First-principles data

Compound & Symmetry & Case & Functional & Remark & Result & experiment \\
\hline
Nb$_{6}$MoPd & Cmmm & - & SCAN & - & density of states within about 0.2 eV of the Fermi level 0.736 states/eV per atom & - \\
FePtPdNi & Pmm2 & -3.6% biaxial strain in the (100) plane & MACE-MPA-0 (machine-learned potential) & - & volume 13.3 Å³/atom & - \\
Cd$_{2}$Zn$_{4}$SSe$_{5}$ & Cm & - & PET-MAD-S 1.6 (machine-learned potential) & - & volume 24.1 Å³/atom & - \\
CoNi$_{4}$Cu$_{3}$ & P2/m & - & HLE17 & - & density of states within about 0.2 eV of the Fermi level 0.743 states/eV per atom; spin polarisation near the Fermi level -60.96 %; largest spin moment on one atom 1.840 μB & - \\
Ag2SiSe2S & Cmc21 & - & PBEsol+D3(BJ) & - & calculated smallest direct gap 1.139 eV & - \\
C$_{22}$H$_{12}$Se$_{4}$ & P$\bar{1}$ & - & vdW-DF2 & - & volume 12.4 Å³/atom & - \\
Heusler ZrPd$_{2}$In & - & - & r2SCAN meta-GGA & - & volume 17.8 Å³/atom & - \\
Ba$_{2}$HfSTe$_{2}$Se & Immm & +1.6% biaxial strain parallel to (010) & M11 & - & calculated smallest direct gap 5.440 eV & - \\
Sc$_{3}$Sb$_{2}$Se & Immm & - & r2SCAN meta-GGA & - & volume 23.8 Å³/atom & - \\
C$_{10}$HgMn$_{2}$O$_{10}$ & P$\bar{1}$ & under 4.5 GPa pressure & optPBE-vdW & - & hole mass (harmonic mean over directions) 3.108 m_e & - \\
TaFe$_{3}$ & Pm$\bar{3}$m & - & DFT-LDA & - & elastic constant C12 244.6 GPa; elastic constant C44 160.1 GPa; largest spin moment on one atom 0.900 μB; Poisson's ratio (Hill average) 0.335; longitudinal speed of sound in a polycrystal 5.794 km/s; transverse speed of sound in a polycrystal 2.889 km/s & - \\
La$_{3}$Pt$_{2}$CuIn$_{3}$ & P$\bar{6}$2m & - & optB86b-vdW & - & density of states within about 0.2 eV of the Fermi level 0.610 states/eV per atom & - \\
Zr2FeNi9 & P4/mmm & - & MACE-MPA-0 (machine-learned potential) & - & lowest optical phonon at the zone centre (negative if imaginary) 97.74 cm⁻¹ & - \\
PtPd$_{2}$Ga & P4/mmm & - & r2SCAN meta-GGA & - & elastic Debye temperature 282.9 K & - \\
As3N5 & C2/c & at 15 GPa & r2SCAN meta-GGA & - & hole mass (harmonic mean over directions) 0.880 m_e & - \\
Au$_{2}$CuSbS$_{4}$ & I$\bar{4}$2m & cell parameters taken from Ag$_{2}$CuSbS$_{4}$ & r2SCAN meta-GGA & - & density of states within about 0.2 eV of the Fermi level 0.241 states/eV per atom & - \\
LuZrInAl & P4mm & - & MVS & - & calculated band gap 0.00 eV & - \\
dinickel boride & I4/mcm & -0.5% [001] uniaxial strain & r2SCAN meta-GGA & - & volume 8.5 Å³/atom & unstrained Ni2B (I4/mcm): volume 8.82 Å³/atom (diffraction) \\
ZrNi2Si2 & I4/mmm & -1% biaxial strain in the (100) plane & HSE06 hybrid DFT & - & density of states within about 0.2 eV of the Fermi level 0.350 states/eV per atom; energy relative to the unstrained cell 2.701 meV/atom; mean in-plane stress, positive in tension -3.306 GPa & - \\
Cr$_{3}$NbZr$_{2}$N$_{6}$ & P3m1 & cell parameters taken from Cr$_{3}$NbTi$_{2}$N$_{6}$ & TASK & - & magnetic moment 0.61 μB/atom & - \\
Rb2K2CdP2 & R-3m & - & DFT (PBEsol) & doubtful & static dielectric constant 8.9 & - \\
AlGaB4 & Fddd & - & HSE06 hybrid DFT & - & density of states within about 0.4 eV of the Fermi level 0.115 states/eV per atom & - \\
VRuFeIn & F$\bar{4}$3m & - & DFT (PBEsol) & - & density of states within about 0.2 eV of the Fermi level 0.267 states/eV per atom; mean Fermi velocity 2.478 10⁵ m/s; shear modulus (Hill average) 79.90 GPa; Young's modulus (Hill average) 214.2 GPa; elastic constant C11 336.3 GPa; elastic constant C12 166.9 GPa & - \\
CoSn & Pm-3m & - & r2SCAN meta-GGA & - & bulk modulus 133 GPa & - \\
ordered In$_{0.25}$Al$_{0.75}$As$_{0.75}$P$_{0.25}$ & Amm2 & sheared by +4.5% between the [100] and [001] axes & HSE06 hybrid DFT & - & onset of strong absorption (10 per μm) 3.150 eV; reflectance at 589 nm 26.74 %; refractive index at 589 nm 3.142; extinction coefficient at 589 nm 0.019; refractive index at 193 nm 1.930; extinction coefficient at 193 nm 2.808 & - \\
Sr$_{4}$PSbICl & P$\bar{1}$ & P$\bar{1}$ ordering & WC & doubtful: it includes the strain energy of another functional's geometry & energy relative to the P2/m order -3.587 meV/atom & - \\
ordered Hf$_{3}$Sn$_{0.5}$Si$_{0.5}$ & Pm$\bar{3}$ & - & DFT (PBEsol) & - & volume 20.0 Å³/atom & - \\
LaCoZn$_{3}$ & Pm$\bar{3}$m & under 5 GPa pressure & DFT-LDA & - & magnetic moment 0.00 μB/atom & - \\
CdSnAsP & P1 & - & PET-OMat-S (machine-learned potential) & - & bulk modulus 48 GPa & - \\
RbAlP & C2/m & +1.6% uniaxial strain along [010] & DFT (PBEsol) & - & calculated band gap 0.56 eV & - \\
NaPbRhH6 & F-43m & - & PBEsol+SOC & - & electron effective mass 0.47 m_e & - \\
K$_{2}$ZrPoO$_{6}$ & Fm$\bar{3}$m & - & PET-MAD-S 1.6 (machine-learned potential) & - & longitudinal speed of sound in a polycrystal 7.075 km/s; transverse speed of sound in a polycrystal 4.162 km/s; elastic Debye temperature 569.0 K & - \\